We ran DFT (PBE) on SnTeZr (P4/nmm, tetragonal) (on the lattice of ZrGeTe) and found that its elastic stiffness constant C33 is 210.3 GPa, its elastic stiffness constant C44 is 76.97 GPa, its VRH Poisson's ratio is 0.270, its polycrystalline longitudinal sound velocity is 5.248 km s⁻¹, its polycrystalline transverse sound velocity is 2.944 km s⁻¹ and its Debye temperature Θ_D from the average sound velocity is 348.2 K.
When KCu2NbSe4 (Ama2) (at 4 GPa) is calculated with hybrid DFT (HSE06), the calculated E_g (direct) is 2.130 eV.
When Si2GeSn (R3m) (-0.5% uniaxial strain along [0001]) is calculated with DFT (PBEsol), the mean atomic volume is 24 Å³ per atom.
We ran GFN1-xTB (tight binding) on ordered W0.25Mo0.75S2 (Pmm2, orthorhombic) (remark: doubtful: it relaxed to a cell whose proportions differ from the given one's by over 8%) and found that its wavenumber of the lowest-lying optical phonon at the Brillouin zone centre (negative if imaginary) is 21.57 cm⁻¹.
When a nanosheet of S2Ti is calculated with HSEsol, the calculated energy gap is 0.5 eV.
When BiNaSeTe (P3m1, trigonal) is calculated with PET-OMAD-S+D3(BJ) (machine-learned potential), the mean atomic volume is 33 Å³ per atom.
When AuNi3 (Imm2, orthorhombic) (+1.5% biaxial strain in the (010) plane, other dimensions held) is calculated with DFT (LDA), the net magnetic moment μ is 0.4 μB/atom. Experimentally, unstrained Ni0.75Au0.25 (alloy, Fm-3m) has a saturation moment per atom of 0.32 μB (quenched solid solution, from saturation magnetisation extrapolated to 0 K).
We ran DFT (PBEsol) on O6Pb2SbTa (Amm2, orthorhombic) and found that its electron effective mass is 0.60 m0.
When AlCsS2 (Fd-3m, cubic) is calculated with DFT (PBEsol), the B_0 is 40 GPa.
We ran DFT (r2SCAN) on ordered Ti0.5Zr0.5O2 (Pc, monoclinic) (remark: doubtful: it includes the strain energy of another functional's geometry) and found that its formation energy per atom is -3.6 eV per atom. Experimentally, ZrTiO4 (Pbcn) has a formation enthalpy of -2024.1 kJ/mol (298 K).
When B3NPAs (P3m1) is calculated with PET-MAD-S 1.6 (machine-learned potential), the mean atomic volume is 10 Å³ per atom.
When ordered AlP0.75Sb0.25 (Amm2, orthorhombic) is calculated with GFN1-xTB (tight binding), the Voigt–Reuss–Hill shear modulus is 32.17 GPa, the E_Hill is 83.92 GPa, the VRH Poisson's ratio is 0.304, the estimated Vickers hardness (empirical correlation) is 4.857 GPa, the polycrystalline longitudinal sound velocity is 6.141 km s⁻¹ and the polycrystalline transverse sound velocity is 3.256 km s⁻¹.
When ordered Cd0.25Zn0.75S (P3m1, trigonal) (+1.5% biaxial strain in the (10-10) plane, other dimensions held) is calculated with HSE06@PBE, the calculated energy gap is 2.4 eV. In experiments on Cd0.25Zn0.75S (alloy, P63mc), the band gap is 3.2 eV (film, optical absorption).
When TaNbMo2Co12 (P-6m2) (+0.5% biaxial strain in the (0001) plane) is calculated with PET-OMat-S (machine-learned potential), the mean atomic volume is 12 Å³ per atom.
We ran PET-OMat-S (machine-learned potential) on BiNbSi (P4/nmm, tetragonal) and found that its wavenumber of the lowest-lying optical phonon at the Brillouin zone centre (negative if imaginary) is 86.18 cm⁻¹.
We ran PET-OMat-S (machine-learned potential) on Al3As2P (Cm, monoclinic) and found that its polycrystalline longitudinal sound velocity is 6.290 km s⁻¹, its polycrystalline transverse sound velocity is 3.595 km s⁻¹ and its Debye temperature Θ_D from the average sound velocity is 420.6 K.
When a sheet of ZrSnTe4 is calculated with DFT (r2SCAN), the work function is 5.5 eV.
When C6Si5Sn (P3m1, trigonal) (-2.4% biaxial strain in the (10-10) plane) is calculated with DFT (r2SCAN), the calculated energy gap is 0.7 eV.
We ran DFT (PBEsol) on CdF4Pb (P4/mmm, tetragonal) (+1.5% uniaxial strain along [110]) and found that its calculated energy gap is 2.7 eV.
We ran EAM (force field) on Fe4Co2PtNi (Amm2) (-1.2% uniaxial strain along [100]) (remark: doubtful: it relaxed to a cell whose proportions differ from the given one's by over 8%) and found that its mean atomic volume is 11 Å³ per atom.
We ran DFT (PBE) on Mn3Pt2W3 (P-6m2, hexagonal) (-1.5% biaxial strain in the (11-20) plane) and found that its mean atomic volume is 14 Å³ per atom.
We ran DFT (r2SCAN) on HoPtSb (F-43m, cubic) and found that its average DOS within approximately ±0.2 eV of the Fermi level is 2.030 states/eV per atom, its average v_F is 0.935 10⁵ m/s, its spin polarization near the Fermi level is -89.36 % and its largest on-site spin moment is 3.646 μB.
When Al5CoMoTi (P4/mmm, tetragonal) is calculated with DFT (PBE), the average DOS within approximately ±0.2 eV of the Fermi level is 0.741 states/eV per atom, the Voigt–Reuss–Hill shear modulus is 64.63 GPa, the E_Hill is 167.2 GPa, the elastic stiffness constant C11 is 184.1 GPa, the elastic stiffness constant C12 is 151.5 GPa and the elastic stiffness constant C13 is 79.18 GPa.
When Ag2CuSn (P2_1/m, monoclinic) is calculated with DFT (PBEsol), the lattice parameter a is 4.892 Å, the cell length b is 4.548 Å, the lattice parameter c is 6.036 Å, the density is 9.843 g/cm^3, the average nearest-neighbor distance is 2.743 Å and the β (conventional cell) is 90.31 degrees.